Benchmark for Sm7VO4Se8 (Pbam)

Volume: calculated: DFT (r2SCAN) 22.05 Å³/atom | measured: 21.67 Å³/atom (diffraction)